Formula & Symmetry & Functional & Result & expt. \\
\hline
Os$_{3}$Pu$_{5}$ & I4/mcm, No. 140 & r²SCAN & CIE L* 81; colour parameter a* 0.00; b* 2; C* (CIELAB color) 2 & - \\
MnCo$_{2}$Si & P4/mmm, No. 123 & r²SCAN & formation energy per atom -0.41 eV per atom & MnCo2Si (Fm-3m): formation enthalpy = -169 kJ/mol (at 298 K, by direct synthesis calorimetry) \\
Cs3KTe4 & Immm & r2SCAN+rVV10 & shortest Te–Te bond length 2.77 Å; shortest K–Te bond length 3.36 Å; shortest Cs–Te bond length 3.86 Å & - \\
AmGaO$_{3}$ & P6$_{3}$/mmc, No. 194 & r²SCAN & electron band mass 0.45 mₑ & - \\
Fe$_{21}$Ti$_{2}$B$_{6}$ & Fm$\bar{3}$m, No. 225 & r²SCAN & electric field gradient V$_{zz}$ at Ti 0.00 ×10²¹ V/m²; electric field gradient V$_{zz}$ at B 0.39 ×10²¹ V/m²; B-site field-gradient asymmetry parameter 0.00; magnitude of the B quadrupole coupling constant 0.383 MHz; B NQR frequency ν$_{NQR}$ (highest line) 0.191 MHz & - \\
HgIr$_{2}$Lu$_{3}$ & P4/mmm, No. 123 & r²SCAN & formation energy per atom -0.87 eV per atom & - \\
BiAgCa & P$\bar{6}$2m, No. 189 & r2SCAN+rVV10 & volume-specific absorption cross-section σ$_{abs}$/V of a small sphere in H₂O (400–700 nm) 9.0 μm²/μm³; volume-specific absorption cross-section σ$_{abs}$/V of a small sphere in H₂O (700–1350 nm) 2.3 μm²/μm³ & - \\
lead molybdenum sulfide (PbMo$_{6}$S$_{8}$) & R$\bar{3}$, No. 148 & r²SCAN & hydrostatic bulk modulus 58.8 GPa & - \\